Formula, Space group, Case, Theory, Remark, Calculated band gap [eV], measured
BaCa₂Al, No. 123, on the lattice of BaCa2Mg, r2SCAN, -, 0.00, -
NaLi2BrI2, I4/mmm, at 1 GPa, WC, -, 3.97, -
ZrNbMo₄, No. 164, -, PBEsol, -, 0.00, -
SnGe₂Si₅, No. 111, -, r2SCAN, -, 0.36, -
ZrFeIrIn, No. 216, -, LDA, -, 0.00, -
Cs₂Bi₂O₅, No. 1, "-2.25% uniaxial strain along [100], other dimensions held", evGW0@r2SCAN, -, 3.78, -
magnesium orthotitanate, No. 12, -, CAM-B3LYP, -, 7.50, -
tetragonal LaVO4, I41/amd, -, TASK, -, 3.90, "LaVO4 (monoclinic monazite, P21/c): band gap 3.5 eV (powder)"
SrCdSn2O6, R3, -, B3PW91, -, 3.14, -
Y₂PtAg, No. 123, -, HSE06, -, 0.00, -
GaAl2N3, P4/nmm, +2.4% biaxial strain in the (110) plane, LAK, -, 2.78, "GaAl2N3 (alloy, P63mc): band gap 4.87 eV (film, optical transmittance and reflectance)"
In₂Ga₂AsSb₃, No. 25, -2% biaxial strain in the (100) plane, PBEsol, -, 0.00, -
Ta₂MoVC₄, No. 25, -, HSE06, -, 0.00, -
AuGaTe₂, No. 122, on the lattice of AuInTe2, HSE06, -, 0.00, -
Mg2RuGa3, R-3m, -1% biaxial strain in the (0001) plane, HSE06, -, 0.00, -
altaite (lead telluride), -, +0.75% uniaxial strain along [110], r2SCAN+SOC, doubtful: the gap is so narrow that the bands may be crossed or inverted, 0.10, "unstrained PbTe (rock salt, Fm-3m): band gap 0.31 eV (300 K)"
KNa2TlBr4, P2/m, -, PBEsol, -, 3.29, -
chalcopyrite CuAlS2, I-42d, -, HSE06, -, 3.12, "band gap 3.5 eV (chalcopyrite, 298 K)"
Ga4AlAs3Sb2, R3m, -, HSE06, -, 0.39, -
tetragonal rutile vanadium dioxide, -, +2% uniaxial strain along [110], PBEsol, -, 0.00, "unstrained VO2 (monoclinic, P21/c): band gap 0.7 eV (low-temperature semiconducting phase)"
YAlGe, No. 187, -, LDA (VWN), -, 0.00, -
C₂GeSi₇, No. 160, -, PBEsol+SOC, -, 0.00, -
chalcopyrite CuGaS2, I-42d, -, GW (G0W0@r2SCAN), -, 1.67, "band gap 2.5 eV (chalcopyrite, 298 K, direct)"
YSc₂In₃Te₄S₂, No. 5, -, r2SCAN+SOC, -, 0.74, -